{"formula": "Sr2OSe", "sg": "R-3m", "xc": "DFT (PBE)", "D_calc [g/cm3]": 4.709, "avg. NN distance rNN [Å]": 2.809, "unit-cell edge length a [Å]": 4.036, "lattice parameter c [Å]": 20.26, "average distance from the Se site to its 6 nearest neighbors [Å]": 3.039}
{"formula": "cubic BaSnO3", "sg": "Pm-3m", "xc": "WC", "calculated smallest valence-to-conduction band gap at the same k-point [eV]": 1.163, "experiment": "smallest direct gap 3.57 eV (cubic perovskite, single crystal, 300 K, STEM-EELS)"}
{"formula": "SrIn2As2", "sg": "P63/mmc", "case": "-3.6% uniaxial strain along [11-20], other dimensions held", "xc": "DFT (PBEsol)", "calculated band gap [eV]": 0.0}
{"formula": "Sc2InN3", "sg": "C2/m", "case": "+2.4% biaxial strain in the (001) plane, other dimensions held", "xc": "DFT (PBE)", "avg. NN distance rNN [Å]": 2.271, "distance from indium to the closest atom in its first coordination shell [Å]": 2.326, "d_max from In to its first coordination shell [Å]": 2.392}
{"formula": "cubic HfO2", "sg": "Fm-3m, No. 225", "xc": "DFT (r2SCAN)", "harmonic mean of the directional hole effective masses [m_0]": 0.690}
{"formula": "trigonal magnesium zinc oxide MgZnO2", "sg": "P3m1, No. 156", "case": "-1% strain applied along the [1-100] axis", "xc": "GW (G₀W₀@LDA)", "calculated band gap [eV]": 3.6, "experiment": "Mg0.5Zn0.5O (alloy): band gap 4.5 eV (film)"}
{"formula": "orthorhombic tungsten molybdenum sulfide W3MoS8", "sg": "Imm2, No. 44", "case": "uniaxial strain ∥ [100]: +2%, transverse dimensions constant", "xc": "PBE+D3(BJ)", "avg. NN distance rNN [Å]": 2.403, "distance from tungsten to the closest atom in its first coordination shell [Å]": 2.397, "d_max from W to its first coordination shell [Å]": 2.418}
{"formula": "SnZrO3", "sg": "P4mm", "xc": "mBJ", "harmonic mean of the directional hole effective masses [m_0]": 0.639}
{"formula": "tetragonal strontium scandium niobium oxide Sr2ScNbO6", "sg": "I4/m, No. 87", "xc": "revTPSS", "harmonic mean of the directional hole effective masses [m_0]": 2.176}
{"formula": "trigonal GeBi3SbS7", "sg": "P3m1, No. 156", "xc": "DFT (r2SCAN)", "calculated smallest valence-to-conduction band gap at the same k-point [eV]": 0.787}
{"formula": "rhombohedral lithium tantalum oxide LiTaO3", "sg": "R-3c, No. 167", "case": "at 16 GPa", "xc": "DFT (PBEsol)", "ΔV/V [%]": -7.869}
{"formula": "CuAu-I AlGaAs2", "xc": "PBE+D3", "calculated band gap [eV]": 0.9}
{"formula": "LuScO3", "sg": "R3m", "case": "+3% uniaxial strain along [0001], other dimensions held", "xc": "DFT (PBEsol)", "E_strain [meV/atom]": 7.336, "uniaxial normal stress (compression negative) [GPa]": 6.359}
{"formula": "trigonal Cd4S3Se", "sg": "P3m1, No. 156", "xc": "HSE06@PBE", "calculated band gap [eV]": 1.6}
{"formula": "rhombohedral AuAg2NiIn intermetallic", "sg": "R3m, No. 160", "xc": "SevenNet-l3i5 (machine-learned potential)", "bulk modulus K [GPa]": 105}
{"formula": "proustite Ag3AsS3", "xc": "DFT (PBE)", "calculated band gap [eV]": 0.9, "experiment": "optical gap 2.01 eV (with the transitions taken as indirect, at an unstated temperature, from a Tauc plot)"}
{"formula": "orthorhombic tantalum niobium phosphide TaNbP2", "sg": "Imm2, No. 44", "case": "+4.5% strain applied along the [010] axis", "xc": "DFT (r2SCAN)", "E_strain [meV/atom]": 24.90, "uniaxial normal stress (compression negative) [GPa]": 11.10}
{"formula": "tetragonal silver indium gallium selenide Ag2InGaSe4", "sg": "I-4, No. 82", "xc": "PET-MAD-S 1.6+D3(BJ) (machine-learned potential)", "Voigt–Reuss–Hill shear modulus [GPa]": 13.21, "isotropic Young's modulus in the Voigt–Reuss–Hill (VRH) scheme [GPa]": 36.60, "elastic constant C11 [GPa]": 66.22, "elastic constant C12 [GPa]": 49.03, "elastic constant C13 [GPa]": 47.12, "elastic constant C33 [GPa]": 60.40}
{"formula": "HgIn", "sg": "R-3m", "case": "-1.2% biaxial strain in the (0001) plane", "xc": "DFT (r2SCAN)", "remark": "doubtful: the k-mesh, or the interpolation on it, may be too coarse", "lowest optical phonon frequency at Γ (imaginary shown as negative) [cm-1]": 60.65}
{"formula": "MnCoPt", "sg": "I4mm", "xc": "DFT (PBEsol)", "remark": "doubtful", "avg. NN distance rNN [Å]": 2.467, "unit-cell edge length a [Å]": 2.922, "lattice parameter c [Å]": 8.851, "average distance from the Pt site to its 10 nearest neighbors [Å]": 2.655}
{"formula": "galena (PbS)", "sg": "Fm-3m", "xc": "DFT (r2SCAN)", "bulk modulus K [GPa]": 58, "experiment": "bulk modulus 52.9 GPa"}
{"formula": "orthorhombic In8SeS4Te3", "sg": "Cmm2, No. 35", "xc": "PET-MAD-S 1.6 (machine-learned potential)", "lowest optical phonon frequency at Γ (imaginary shown as negative) [cm-1]": -41.54}
{"formula": "SnSSe", "case": "atomically thin sheet", "xc": "DFT (PBE)", "ionization potential (IP) [eV]": 5.9}
{"formula": "half-Heusler HfCoBi", "sg": "F-43m", "xc": "WC", "remark": "without LO-TO splitting", "top zone-centre optical mode [cm-1]": 219}